We ran GGA-PBE on ReNbB in Fmmm, #69 (-1.5% uniaxial deformation along [001]) and found that its electronic DOS in a window of about ±0.2 eV centered on the Fermi energy is 0.655 states/eV per atom, its strain energy per atom is 3.676 meV atom⁻¹ and its axial stress under uniaxial loading (tensile positive) is -6.381 GPa.

We ran r²SCAN on B2 ruthenium aluminide and found that its V/N is 13.3 Å³ per atom. In the lab, it shows a volume of 13.39 Å³/atom (diffraction).

When rock salt barium sulfide in Fm3̄m, #225 (+1% uniaxial deformation along [001]) is calculated with GW (G0W0 from PBE), the calculated E_g (direct) is 3.531 eV. Measurements on unstrained BaS (NaCl type, Fm-3m) find a smallest direct gap of 3.94 eV (single crystal, 2 K, direct gap at X point).

We ran GGA-PBE on SiC₄ in R3m, #160 (biaxially strained by -2% in the (0001) plane) and found that its V/N is 7.3 Å³ per atom.

When hexagonal PbPt is calculated with GGA-PBE (remark: doubtful), the mean Fermi velocity ⟨v_F⟩ is 7.429 10⁵ m/s.

We ran revTPSS on Mo2CoCu in Pmm2 (at 8 GPa) and found that its Fermi-level density of states is 0.861 states/eV per atom and its mean Fermi velocity ⟨v_F⟩ is 3.210 10⁵ m/s.

When BiP in R3m is calculated with rVV10 (remark: without LO-TO splitting), the highest Γ-point phonon frequency is 221 1/cm.

When zinc silicon nitride in P3m1, #156 is calculated with GGA-PBEsol, the V/N is 10.5 Å³ per atom.

When Pd₂SrGe₂ in I4/mmm, #139 (using the SrNi₂Ge₂ cell parameters) is calculated with GGA-PBEsol, the electronic DOS in a window of about ±0.2 eV centered on the Fermi energy is 0.600 states/eV per atom.

When a nanosheet of lead bromide is calculated with HSE06@PBE, the calculated VBM–CBM gap is 3.56 eV.

We ran SevenNet-0 (machine-learned potential) on ZrTiSi₂O₈ in I4̄m2, #119 and found that its V/N is 10.7 Å³ per atom.

When CdTiO2S in P4/mmm is calculated with GGA-PBE, the formation energy is -1.69 eV/atom.

We ran DFT-LDA on a nanosheet of ordered SnS₀.₅Se₀.₅ and found that its ionization potential (IP) is 4.60 eV.

When AgLiSe in F4̄3m, #216 is calculated with PBE+D3(BJ), the ν_VRH is 0.361, the v_L (polycrystal) is 3.707 km/s, the v_t (polycrystal) is 1.730 km/s and the Debye temperature (elastic) is 216.2 K.

When RuHfPb₂O₆ in I4/m, #87 (biaxially strained by +1.2% in the (110) plane) is calculated with GGA-PBEsol, the net magnetization is 0.20 μB/atom.

When Ni₄LuP₂ in P4₂/mnm, #136 (biaxially strained by +0.75% in the (100) plane) is calculated with r²SCAN, the electronic DOS in a window of about ±0.4 eV centered on the Fermi energy is 0.666 states/eV per atom, the strain energy per atom is 1.178 meV atom⁻¹ and the half-trace of the in-plane stress tensor (compression negative) is 2.060 GPa.